Computed values

* ε-tantalum nitride [P6̄2m], Ag-on-Ta substitution (3-fold site), 16.7% Ag-doped: LDA density of states within about 0.4 eV of the Fermi level 0.321 states/eV per atom
* tetragonal In₄CuPd [I422], neutral N interstitial, periodic cell with 24 atoms: AM05 (remark: doubtful) density of states within about 0.4 eV of the Fermi level 0.347 states/eV per atom
* tetragonal ordered LaGa₀.₅Al₃.₅ [P4mm]: HSE06 density of states within about 0.4 eV of the Fermi level 0.394 states/eV per atom
* monoclinic Ga₅InTeSe₃S₂ [Cm]: rev-vdW-DF2 formation energy -0.54 eV per atom
* trigonal V₂Nb₃HfN₆ [P3m1]: rMS-RPBEl density of states within about 0.4 eV of the Fermi level 0.314 states/eV per atom
* monoclinic BiCuO₂ [C2/m], (010) surface plane, t_film = 9.0 Å: r2SCAN+D3(BJ) electron affinity 3.18 eV
* TaVCrC2 [R3m], Si substituting for C (next to 3 Ta and 3 V), 1 in 14: MS0 density of states within about 0.4 eV of the Fermi level 0.596 states/eV per atom
* monoclinic Co₂IrRu₂ [Cm]: r²SCAN density of states within about 0.4 eV of the Fermi level 1.123 states/eV per atom, spin polarisation near the Fermi level -18.79 %, largest spin moment on one atom 1.872 μB
* orthorhombic ordered Zr₃Se₁.₅S₀.₅ [Amm2]: PET-MAD-S 1.6 (machine-learned potential) shear modulus (Hill average) 41.40 GPa, Young's modulus (Hill average) 105.9 GPa, highest zone-centre vibration of the computed cell 274.1 cm⁻¹, energy of mixing from Zr3Se2 and Zr3S2 in the I4/mmm structure 8.941 meV/atom, Poisson's ratio (Hill average) 0.279, longitudinal speed of sound in a polycrystal 4.647 km/s
* orthorhombic germania [Ibam]: r²SCAN formation energy -1.74 eV per atom [observed: GeO2 (hexagonal, P3121): formation enthalpy = -551 kJ/mol (298 K)]
* monoclinic Ni₂MnPt₆Fe₃ [C2/m]: PBEsol (remark: not the ground state) energy of mixing from FePt2Ni and FePt2Mn in the P4/mmm structure 5.147 meV/atom, Poisson's ratio (Hill average) 0.307, longitudinal speed of sound in a polycrystal 4.794 km/s, transverse speed of sound in a polycrystal 2.530 km/s, elastic Debye temperature 354.8 K
* 4H-silicon carbide, Ge-on-Si substitution (site 2 of 2), site fraction 1/16: evGW0@r2SCAN calculated widest gap near the Fermi level 3.215 eV, calculated gap between filled and empty levels 3.215 eV [observed: undoped SiC (4H polytype, P63mc): band gap = 3.26 eV]